| crystal | space group | case | experiment | functional | volume [Å^3/atom] |
|---|---|---|---|---|---|
| Ge3Si3N8 | R3 | -1.5% uniaxial strain along [0001] | - | PBEsol | 10.5 |
| CoIrNi4Zn2C2 | I4/mmm | - | - | r2SCAN | 10.8 |
| hexagonal NiCoPd₃Al | P6̄m2 | - | - | PBEsol | 13.2 |
| Pt5SnSb | P4/mmm | - | - | PBEsol | 17.3 |
| orthorhombic AgCuPdSn | Pmmm | - | - | rVV10 | 17.1 |
| rhombohedral NbS₂ (niobium disulphide) | R3̄m | -3% strain applied along the [112̄0] axis | - | r²SCAN+D3(BJ) | 19.5 |
| CdHgSSe | P3m1 | - | - | PET-OMat-S (machine-learned potential) | 28.5 |
| Hg4Cd2SeTe5 | Cm | - | - | Stillinger-Weber (force field) | 32.7 |
| orthorhombic Zr₃Ta₅N₈ | Amm2 | - | - | PBEsol | 10.9 |
| cubic SrGeCl₆ | Fm3̄m | - | - | SCAN | 34.4 |
| epsilon-indium monoselenide | - | - | - | PET-MAD-S 1.6+D3(BJ) (machine-learned potential) | 29.3 |
| triclinic C₆H₁₂Se₂ | P1̄ | at p = 1 GPa | - | r²SCAN+D3(BJ) | 9.5 |
| rhombohedral Sc₆WO₁₂ | R3̄ | +1% strain applied along the [11̄00] axis | unstrained Sc6WO12 (R-3): volume = 11.64 Å³/atom (diffraction) | PBEsol | 11.3 |
| Pd7Al | I4/mmm | -1.6% biaxial strain in the (001) plane | - | MACE-MPA-0 (machine-learned potential) | 15.0 |
| orthorhombic Y₃Ni₄Ge₄ | Immm | - | - | r2SCAN | 16.7 |
| rhombohedral TiTaV₂O₆ | R3 | - | - | MACE-MPA-0 (machine-learned potential) | 11.3 |
| monoclinic Nb₄Co₃Ni₃Al₂ | Pm | - | - | PBEsol | 13.0 |
| trigonal Hf₂Zr₂CN₃ | P3m1 | (0001) biaxial strain, ε = -1.5% | - | r2SCAN | 11.8 |
| monoclinic Y₄N₂STe₂ | C2/m | -1.6% strain applied along the [001] axis | - | PET-MAD-S 1.6 (machine-learned potential) | 24.0 |
| Nb5W4Ta | P4/mmm | - | - | r2SCAN | 17.1 |
| rhombohedral LaY₃Hf₄O₁₄ | R3̄m | - | - | PET-MAD-S 1.6+D3(BJ) (machine-learned potential) | 13.2 |
| hexagonal Hf₆HgBi₂ | P6̄2m | - | - | HSEsol | 22.1 |
| hexagonal Ni₃Au | P6₃/mmc | - | - | mBEEF | 12.3 |
| monoclinic GeSi₅ | P2/c | - | - | LDA | 20.2 |
| Zn3In2Se6 | R3 | +0.75% uniaxial strain along [11-20] | - | r2SCAN | 25.8 |
| BaIn4GeSi2 | P4/mmm | - | - | r2SCAN | 26.1 |
| trigonal Ta₂WVTe₈ | P3m1 | (0001) biaxial strain, ε = +0.8% | - | rev-vdW-DF2 | 26.4 |
| MgP2O6 | C2/m | - | - | r2SCAN | 11.3 |
| Ta4CrW3N4 | I4mm | +1.5% biaxial strain in the (001) plane | - | MACE-MPA-0 (machine-learned potential) | 12.3 |
| orthorhombic Sc₂S₃ (scandium sesquisulfide) | Fddd | (001) biaxial strain, ε = +1.2% | - | r²SCAN+D3(BJ) | 21.3 |
| orthorhombic Cd₄MgHgSe₄Te₂ | Pmm2 | - | - | HSE06 | 30.7 |
| trigonal CoNi₄Al₅ | P3m1 | - | - | SevenNet-0 (machine-learned potential) | 13.1 |